Simulation summary

Calculations on the (010) surface of GeSi2N4 (P21/m) (7.4 Å film) with DFT-PBE yield a valence band maximum below the vacuum level of 5.82 eV. Calculations on the (110) surface plane of RbAu (rubidium auride) (Pm-3m, no. 221) (17.8 Å thick) with HSE06@PBE yield a valence band maximum below the vacuum level of 3.67 eV. With AM05, we obtain for the (11-20) surface plane of AlN (aluminium nitride) (6.3 Å thick) a valence band maximum below the vacuum level of 5.91 eV. When AlN (P63mc) is measured, the ionisation energy is 9.5 eV (air-exposed epitaxial film, unchanged after sputter and anneal, synchrotron ARUPS). Calculations on a free-standing 2D crystal of GaSbSe2Te (R3m, no. 160) (1L nanosheet) with DFT (LDA) (remark: doubtful) yield a valence band maximum below the vacuum level of 4.67 eV. Calculations on the (010) surface plane of ordered Ga0.5Al1.5S3 (Cm, no. 8) (5.4 Å thick) with vdW-DF yield a valence band maximum below the vacuum level of 5.85 eV. Calculations on a free-standing 2D crystal of HfSSe (P2/m, no. 10) (1L nanosheet) with DFT-PBEsol yield a valence band maximum below the vacuum level of 5.73 eV. With DFT-PBE, we obtain for the (100) surface plane of GaPO4 (gallium(III) phosphate) (I-4, no. 82) (4.9 Å thick) a valence band maximum below the vacuum level of 8.14 eV. With PBE+D3(BJ), we obtain for the (100) surface plane of ordered In0.5Ga0.5N (Pmn21, no. 31) (6.8 Å thick) a valence band maximum below the vacuum level of 5.55 eV. With MS2, we obtain for the (11-20) surface plane of AsCd2I (R3m, no. 160) (4.5 Å thick) a valence band maximum below the vacuum level of 5.64 eV. With DFT-r2SCAN, we obtain for the (110) surface plane of LiF (lithium fluoride) (12.9 Å thick) a valence band maximum below the vacuum level of 7.56 eV. When LiF (Fm-3m) is measured, the ionisation energy is 12.3 eV (approximate; called work function, vacuum level to valence band top). With RPBE, we obtain for the (010) surface plane of AsNbPTa (Pc, no. 7) (14.3 Å thick) a valence band maximum below the vacuum level of 4.03 eV. With rev-vdW-DF2, we obtain for a free-standing 2D crystal of γ-gallium monoselenide (2-layer slab) a valence band maximum below the vacuum level of 5.66 eV. Measurements on GaSe (phase not stated) find an ionisation energy of 5.4 eV. With DFT-PBE, we obtain for the (11-20) surface plane of ordered CdS0.6Se0.4 (R3m, no. 160) (4.3 Å thick) a valence band maximum below the vacuum level of 5.91 eV. With HSE06@PBE, we obtain for the (110) surface plane of chalcopyrite BeP2Sn (9.5 Å thick) a valence band maximum below the vacuum level of 5.61 eV. Calculations on a free-standing 2D crystal of alpha-germanium(II) selenide (4-layer slab) with HSE06@PBE yield a valence band maximum below the vacuum level of 4.80 eV. In experiments on GeSe (orthorhombic layered, Pnma), the ionisation energy is 5.48 eV (XPS). Calculations on the (100) surface of In3PAs2 (I-4m2) (8.5 Å film) with DFT-r2SCAN yield a valence band maximum below the vacuum level of 5.22 eV. With HSE06@PBE, we obtain for the (110) surface plane of GeHfTe4 (Cmc21, no. 36) (7.7 Å thick) a valence band maximum below the vacuum level of 5.08 eV. Calculations on the (010) surface plane of Pb2ZrTiO6 (lead zirconate titanate 50/50) (Amm2, no. 38) (8.0 Å thick) with DFT-PBEsol yield a valence band maximum below the vacuum level of 5.45 eV. Calculations on a free-standing 2D crystal of Bi2Sb2Se5Te with DFT-HSE06 yield a valence band maximum below the vacuum level of 6.06 eV. With rev-vdW-DF2, we obtain for a sheet of alpha-PbO (P4/nmm) (3 layers) a valence band maximum below the vacuum level of 4.42 eV. Calculations on the (11-20) surface plane of C2SiTi (P3m1, no. 156) (8.1 Å thick) with HSE03 yield a valence band maximum below the vacuum level of 4.61 eV. Calculations on the (100) surface of Mg2SnSiN4 (I-4) (4.7 Å film) with DFT (LDA) yield a valence band maximum below the vacuum level of 4.77 eV. Calculations on the (11-20) surface plane of ordered Ba0.5Sr0.5O (R-3m, no. 166) (7.6 Å thick) with vdW-DF-cx yield a valence band maximum below the vacuum level of 2.32 eV. With HSEsol, we obtain for the (11-20) surface plane of ordered ZnS0.5Se0.5 (R3m, no. 160) (5.8 Å thick) a valence band maximum below the vacuum level of 6.51 eV. Calculations on the (110) surface plane of chalcopyrite CGSe (7.9 Å thick) with MS2 yield a valence band maximum below the vacuum level of 5.20 eV. Calculations on the (11-20) surface plane of Ga2NP (P3m1, no. 156) (5.3 Å thick) with DFT-r2SCAN yield a valence band maximum below the vacuum level of 5.61 eV. Calculations on the (11-20) surface plane of ordered HgSe0.5Te0.5 (P3m1, no. 156) (8.8 Å thick) with HSEsol yield a valence band maximum below the vacuum level of 5.69 eV. With DFT-HSE06, we obtain for the (010) surface plane of AsIn3Sb2 (Imm2, no. 44) (13.5 Å thick) a valence band maximum below the vacuum level of 4.95 eV. Calculations on a free-standing 2D crystal of o-silicon monophosphide (2-layer slab) with r2SCAN+D3(BJ) yield a valence band maximum below the vacuum level of 5.74 eV. With r2SCAN+D3(BJ)-ATM, we obtain for the (10-10) surface plane of BaNaP (P-62m, no. 189) (6.8 Å thick) a valence band maximum below the vacuum level of 2.58 eV. With LAK, we obtain for the (100) surface plane of Cu3KS2 (C2/m, no. 12) (13.2 Å thick) a valence band maximum below the vacuum level of 3.40 eV. With PBE0@PBE, we obtain for the (010) surface of Y2O3 (Pccn) (18.2 Å film) a valence band maximum below the vacuum level of 5.50 eV.